vacancy-ordered double perovskite Cl₆Cs₂Pt | HSE06 | computed least direct gap: 3.42 eV; vs observed: optical gap 2.16 eV (powder)
Ag₃BCs₂H₄ (R3m) | r²SCAN+rVV10 | formation energy: -0.24 eV per atom
ClNaPbS (P4/mmm) | r2SCAN | formation energy: -1.29 eV per atom
Br₅Pb₂Rb (I4/mcm) | r²SCAN+rVV10 | lowest optical vibration at Γ: 31 cm⁻¹ | highest vibration at Γ, with the longitudinal shift: 153 cm⁻¹ | mean frequency of the polar vibrations: 41 cm⁻¹
AlSiSe (R-3m) | r²SCAN+rVV10 | formation energy: -0.57 eV per atom
BaCl₆Zr (R-3) | r²SCAN+rVV10 | formation energy: -2.46 eV per atom
Cl₄H₃K (R3m) | r²SCAN+rVV10 | magnetic moment: 0.00 μB per atom
BiLi₂O₆Sb (C2) | r²SCAN, of the electrons alone, at long wavelengths | refractive index: 1.934 | birefringence: 0.303
Li2TiS3 (Imm2) | r²SCAN+rVV10 | formation energy: -1.54 eV per atom
CuGeLa₃S₇ (P6₃) | r2SCAN | density: 4.69 g/cm³ | energy above competing phases: -59 meV/atom | cohesive energy: 5.16 eV/atom
CdClI (P3m1) | HSE06 | computed band gap: 3.01 eV
FeLiO₆Ti₂ (R3) | r²SCAN+U, at 0 K, by one route | spontaneous polarisation: 99.4 μC/cm²
ClHZr (R-3m) | r2SCAN | volume: 15.8 Å³ per atom
GaInS₂ (R3m) | r²SCAN+rVV10 | density-of-states mass of the electrons: 0.20 mₑ | electron mass in the lightest direction: 0.20 mₑ | electron mass in the heaviest direction: 0.22 mₑ | electrons' distance to the next band at their edge: 1.90 eV | density-of-states mass of the holes: 1.06 mₑ | hole mass in the lightest direction: 0.18 mₑ
Nowotny–Juza LiPZn | r2SCAN | density-of-states mass of the electrons: 0.733 mₑ | electron mass in the lightest direction: 0.326 mₑ | electron mass in the heaviest direction: 0.326 mₑ | electrons' distance to the next band at their edge: 1.21 eV | density-of-states mass of the holes: 1.36 mₑ | hole mass in the lightest direction: 0.382 mₑ
B₂SZr₂ (P-6m2) | r2SCAN | magnetic moment: 0.00 μB per atom